Computed values

crystal, space group, system, expt., theory, remark, result
magnesium copper zinc sulfide (Mg2Cu3ZnS6), P2/m, -, -, DFT-LDA, -, N(E) within ~0.4 eV of E_F 0.362 states/eV per atom
Sr3Rh7Cu2, R-3m, -, -, DFT (PBEsol), -, N(E) within ~0.4 eV of E_F 1.185 states/eV per atom; G_VRH 49.50 GPa; aggregate Young's modulus Y (VRH) 132.3 GPa; C11 198.9 GPa; C12 111.9 GPa; C13 92.19 GPa
TlGaTe2 (thallium gallium telluride), I4/mcm, -, Debye temperature 155 K (TlSe type), DFT (PBEsol), -, C44 18.48 GPa; isotropic Poisson ratio (VRH) 0.259; longitudinal acoustic velocity (polycrystalline average) 2.607 km s⁻¹; aggregate shear-wave velocity V_S 1.486 km s⁻¹; θ_D^el 159.2 K
MgBeSi2P4, I-4, -, -, DFT-LDA, -, calculated band gap 1.19 eV
U3O8 (triuranium octoxide), Cmmm, +2.25% biaxial strain in the (010) plane, -, HSE06 hybrid DFT, -, magnetization M 0.18 μB/atom
Ti-Ni-Zn compound TiNiZn5, P4/mmm, +2.4% biaxial strain in the (001) plane, -, revTPSS, -, N(E) within ~0.2 eV of E_F 0.393 states/eV per atom
sodium barium cadmium arsenide (NaBaCdAs), P4/nmm, on the lattice of NaBaCdSb, -, r2SCAN meta-GGA, -, calculated band gap 0.00 eV
BaSrTi2O6 (BST50), R3m, -, -, BEEF-vdW, -, electron band mass 1.38 m₀
Sc6Bi2SbTe3, C2/m, -1.5% biaxial strain in the (001) plane, -, PET-MAD-S 1.6 (machine-learned potential), -, average volume per atom 25.7 Å^3/atom
Ge7C, Pmm2, +2% biaxial strain in the (010) plane, -, PET-OMat-S (machine-learned potential), -, average volume per atom 21.1 Å^3/atom
Ge2SeTe, Cm, -, -, rev-vdW-DF2, -, average volume per atom 26.9 Å^3/atom
MnRu3Ga4, P4/mmm, on the lattice of MnFe3Ga4, -, rMS-RPBEl, -, N(E) within ~0.2 eV of E_F 0.569 states/eV per atom; DOS spin polarization near E_F -9.05 %; largest local magnetic moment (spin contribution) 2.265 μ_B
Si8C2SnGe5, Fmm2, +0.75% shear strain between [100] and [010], -, DFT (PBEsol), -, calculated band gap 0.00 eV
CrS (chromium(II) sulfide), P63/mmc, -, "density 4.85 g/cm³ (hexagonal), a = 3.469, c = 5.786 Å (polycrystal, 295 K, X-ray powder diffraction)", DFT (PBEsol), not the ground state, mass per unit volume 5.213 g/cm³; mean nearest-neighbour distance 2.374 Å; lattice parameter a 3.355 Å; c-axis lattice parameter 5.494 Å; average of the 6 shortest interatomic distances from the S site 2.374 Å
Co-Pt compound CoPt7, I4/mmm, -, -, PET-OMat-S (machine-learned potential), -, G_VRH 66.42 GPa; aggregate Young's modulus Y (VRH) 181.2 GPa; C11 279.8 GPa; C12 196.6 GPa; C13 190.4 GPa; C33 279.9 GPa
RuSb, Pnma, +0.8% biaxial strain in the (010) plane, -, r2SCAN meta-GGA, -, N(E) within ~0.2 eV of E_F 0.885 states/eV per atom; E(ε) − E(0) 0.945 meV/atom; average in-plane stress (tensile positive) 0.994 GPa
iron bromide (FeBr4), I-42m, -, -, PBEsol+SOC, -, N(E) within ~0.2 eV of E_F 0.808 states/eV per atom; largest local magnetic moment (spin contribution) 3.199 μ_B; largest magnitude of the atomic orbital moment μ_L 0.140 μ_B
Cd3Bi2S2Cl8, C2/m, -, -, rev-vdW-DF2, -, hole effective mass m_h* harmonically averaged over directions 1.708 m₀
cesium erbium oxide (CsErO2), R-3m, on the lattice of CsScO2, -, DFT (PBEsol), -, magnetization M 0.75 μB/atom
PtN2O2, R-3m, -, -, revTPSS, -, hole effective mass m_h* harmonically averaged over directions 3.185 m₀; 50th-percentile optical transition energy 5.142 eV
SrCaPd2In4Si2, C2, -, -, optB88-vdW, -, calculated band gap 0.00 eV
Hf2CN, C2/m, -, -, rMS-RPBEl, -, N(E) within ~0.2 eV of E_F 0.213 states/eV per atom
Ta2W3C2N3, Amm2, -1.5% biaxial strain in the (010) plane, -, DFT (PBEsol), doubtful: the differences between the cells may be largely numerical noise or rounding, N(E) within ~0.2 eV of E_F 0.183 states/eV per atom
L12 Ni3In, -, +4.5% shear strain between [001] and [110], "unstrained Ni3In (P63/mmc): band gap 0 eV (a metal, no gap)", r2SCAN meta-GGA, -, calculated band gap 0.00 eV
gallium fluoride (Ga2F3), C2/m, -, -, HSE06 hybrid DFT, -, average volume per atom 14.8 Å^3/atom
Ge2Cd2SeTe3, P3m1, -, -, LAK, -, N(E) within ~0.2 eV of E_F 0.210 states/eV per atom
Ti-Ag compound Ti2Ag, Cmmm, -, -, vdW-DF-cx, -, N(E) within ~0.4 eV of E_F 1.536 states/eV per atom; DOS spin polarization near E_F 3.02 %; largest local magnetic moment (spin contribution) 0.352 μ_B
hafnium zirconium palladium antimonide (Hf3Zr3PdSb2), P-62m, +4.5% biaxial strain in the (0001) plane, -, DFT (PBEsol), -, average volume per atom 22.0 Å^3/atom
Nb-Cr-Sn compound Nb6Cr2Sn, Imm2, +3% biaxial strain in the (001) plane, -, MS2, -, calculated band gap 0.00 eV
vanadium manganese gallium carbide (V3MnGa2C2), P3m1, -, -, WC, -, N(E) within ~0.4 eV of E_F 0.567 states/eV per atom; DOS spin polarization near E_F 0.26 %; largest local magnetic moment (spin contribution) 2.433 μ_B
NbZr2SiC4, P3m1, -, -, N12, -, average volume per atom 13.8 Å^3/atom
Fr3Rb2AgSbP, R3m, -, -, r2SCAN meta-GGA, -, electron band mass 0.17 m₀